Calculated properties

## hafnium tritelluride (HfTe₃) [P2₁/m, No. 11]
r2SCAN+D4 results
bulk modulus K: 31 GPa
expt.: bulk modulus 45.3 GPa (295 K, high-pressure synchrotron powder diffraction)

## osmium disulfide (OsS₂) [Pnnm, No. 58]
r²SCAN results
bulk modulus K: 182 GPa

## Al₅As₃S₃ [Pmm2, No. 25]
r2SCAN+rVV10 results
bulk modulus K: 54 GPa

## TmPt₃Ga₂ [P6₃/mmc, No. 194]
r²SCAN results
bulk modulus K: 162 GPa

## BaMg₉Rh₂ [I4₁/amd, No. 141]
r²SCAN results
bulk modulus K: 46 GPa

## Co2Pd4As3 [Amm2]
r²SCAN results
bulk modulus K: 175 GPa

## Ba₂CdTeO₆ [Fm3̄m, No. 225]
r2SCAN+rVV10 results
bulk modulus K: 131 GPa

## Sr6In2O [Fm-3m]
r2SCAN+rVV10 results
bulk modulus K: 30 GPa

## Ti6N [P-31m]
r²SCAN results
bulk modulus K: 140 GPa

## MgAg₃In₃ [R3̄, No. 148]
r²SCAN results
bulk modulus K: 62 GPa

## BaCuTe₂ [P4/nmm, No. 129]
r²SCAN results
bulk modulus K: 38 GPa

## Cs₂Bi₄Se₇ [P2₁/m, No. 11]
r²SCAN results
bulk modulus K: 28 GPa

## Zr3Te [I-4]
PBEsol results
bulk modulus K: 116 GPa

## Ca3Pt4Al7 [I4/mmm]
r²SCAN results
bulk modulus K: 76 GPa

## HoCuAl [P6̄2m, No. 189]
r²SCAN results
bulk modulus K: 92 GPa

## InVO₂ [C2/m, No. 12]
r²SCAN results
bulk modulus K: 129 GPa